DFT results

Task: estimate the SevenNet-0 (machine-learned potential) result for In$_{2}$Ga$_{2}$AsP$_{3}$ (R3m, no. 160) (at 2 GPa) (remark: without LO-TO splitting).
Answer: highest-frequency Γ mode without LO–TO splitting 423 1/cm

Task: estimate the DFT (PBEsol) result for Ti$_{2}$Pt$_{2}$NiCuZn$_{2}$ (P$\bar{4}$m2, no. 115) (remark: without LO-TO splitting).
Answer: highest-frequency Γ mode without LO–TO splitting 261 1/cm

Q: What does r2SCAN meta-GGA give for HfZr$_{3}$P$_{2}$ (I4mm, no. 107) (remark: without LO-TO splitting)?
A: The highest-frequency Γ mode without LO–TO splitting is 338 1/cm.

Task: estimate the HSE06+D3(BJ) result for GeO$_{2}$ (P$\bar{3}$m1, no. 164) (remark: without LO-TO splitting).
Answer: highest-frequency Γ mode without LO–TO splitting 640 1/cm
As measured, GeO2 (rutile-type, P42/mnm) has a highest zone-centre phonon of 873 cm⁻¹ (300 K, micro-Raman spectroscopy).

Task: estimate the DFT (PBEsol) result for GaAlN$_{2}$ (P2/m, no. 10) (remark: without LO-TO splitting).
Answer: highest-frequency Γ mode without LO–TO splitting 720 1/cm

Q: What does DFT (PBEsol) give for Ag$_{2}$HSeI (P2$_{1}$/m, no. 11) (remark: without LO-TO splitting)?
A: The highest-frequency Γ mode without LO–TO splitting is 2229 1/cm.

Q: What does SevenNet-0 (machine-learned potential) give for PbCdSn$_{2}$Se$_{4}$ (Pmmm, no. 47) (+2.25% shear strain between [100] and [010]) (remark: without LO-TO splitting)?
A: The highest-frequency Γ mode without LO–TO splitting is 141 1/cm.

Task: estimate the MACE-MPA-0 (machine-learned potential) result for Ti$_{4}$Cu (I4/m, no. 87) (remark: without LO-TO splitting).
Answer: highest-frequency Γ mode without LO–TO splitting 200 1/cm

Task: estimate the HSE06 hybrid DFT result for rock-salt InSe (Fm-3m) (+2.25% biaxial strain in the (001) plane, other dimensions held) (remark: without LO-TO splitting).
Answer: highest-frequency Γ mode without LO–TO splitting 93 1/cm
Experimentally, unstrained InSe (gamma (layered), R3m) has a highest zone-centre phonon of 227 cm⁻¹ (Raman).

Task: estimate the DFT (PBEsol) result for AuGeAs$_{2}$ (C2/m, no. 12) (+0.75% biaxial strain in the (010) plane) (remark: without LO-TO splitting).
Answer: highest-frequency Γ mode without LO–TO splitting 229 1/cm

Task: estimate the DFT (PBEsol) result for Ga2Al3Sb5 (R3m) (at 4 GPa) (remark: without LO-TO splitting).
Answer: highest-frequency Γ mode without LO–TO splitting 348 1/cm

Q: What does rev-vdW-DF2 give for Al$_{2}$C (P6$_{3}$/mmc, no. 194) (remark: without LO-TO splitting)?
A: The highest-frequency Γ mode without LO–TO splitting is 655 1/cm.

Q: What does HSE06 hybrid DFT give for AgZr3 (I4/mmm) (remark: without LO-TO splitting)?
A: The highest-frequency Γ mode without LO–TO splitting is 190 1/cm.

Q: What does r2SCAN meta-GGA give for Mo$_{3}$Co$_{3}$Al$_{2}$ (R32, no. 155) (at 4 GPa) (remark: without LO-TO splitting)?
A: The highest-frequency Γ mode without LO–TO splitting is 349 1/cm.

Task: estimate the DFT (PBEsol) result for CsKOsO4 (I-4) (remark: without LO-TO splitting).
Answer: highest-frequency Γ mode without LO–TO splitting 884 1/cm

Task: estimate the HSE06 hybrid DFT result for Ti$_{2}$Ni (I4/mmm, no. 139) (+2.4% biaxial strain in the (001) plane) (remark: without LO-TO splitting).
Answer: highest-frequency Γ mode without LO–TO splitting 336 1/cm